Simulation summary

triclinic Mg2V2O7 (P-1), As at the O position (As_O) (site 2 of 7), 7.14% As by HSE06 hybrid DFT (remark: doubtful) => theoretical maximum bandgap in the neighbourhood of the Fermi energy 1.991 eV
monoclinic SrBi2O4 (C2/m), Se at the O position (Se_O) (site 2 of 4), 1 in 16 by HSE06 hybrid DFT => theoretical maximum bandgap in the neighbourhood of the Fermi energy 3.395 eV, theoretical electronic gap between occupied and empty levels 3.395 eV
orthorhombic GeSe by HSE06 hybrid DFT => theoretical maximum bandgap in the neighbourhood of the Fermi energy 1.342 eV, theoretical electronic gap between occupied and empty levels 1.342 eV; vs experiment: band gap = 1.13 eV (single crystal, room-temperature absorption)
tetragonal La2MoO6 (I4_1/acd), W at the Mo position (W_Mo), 1 in 4 by GW (G₀W₀@PBEsol) => theoretical maximum bandgap in the neighbourhood of the Fermi energy 4.646 eV, theoretical electronic gap between occupied and empty levels 4.646 eV; vs experiment: La2MoO6 (I41/acd): optical gap = 3.65 eV (at an unstated temperature, by reflection spectroscopy, on a powder)
monoclinic ICl (Cm) by HSE06+D3(BJ) => theoretical maximum bandgap in the neighbourhood of the Fermi energy 2.876 eV, theoretical electronic gap between occupied and empty levels 2.876 eV
tetragonal Sr2HFCl2 (P-4m2), neutral Cl vacancy (V_Cl), 24-atom cell by DD-RSH-CAM => theoretical maximum bandgap in the neighbourhood of the Fermi energy 3.975 eV, theoretical electronic gap between occupied and empty levels 2.252 eV, net magnetic moment of the simulation cell (spin only) 1 Bohr magnetons, maximum spin magnetic moment on a single atom 0.016 Bohr magnetons
α-WO3 (P4/nmm), La at the W position (La_W), 1 in 8 by HSE06 hybrid DFT (remark: doubtful: a hybrid seldom loses a moment, so this one has probably kept a false state from its start) => theoretical maximum bandgap in the neighbourhood of the Fermi energy 1.918 eV, theoretical electronic gap between occupied and empty levels 0.000 eV, net magnetic moment of the simulation cell (spin only) 0.000 Bohr magnetons, maximum spin magnetic moment on a single atom 0.031 Bohr magnetons; vs experiment: undoped WO3 (monoclinic, P21/c): band gap = 2.61 eV (powder, UV-vis diffuse reflectance)
monoclinic In3GaAl4Sb8 (Pm) by r2SCAN+D3(BJ) => theoretical maximum bandgap in the neighbourhood of the Fermi energy 0.699 eV, theoretical electronic gap between occupied and empty levels 0.699 eV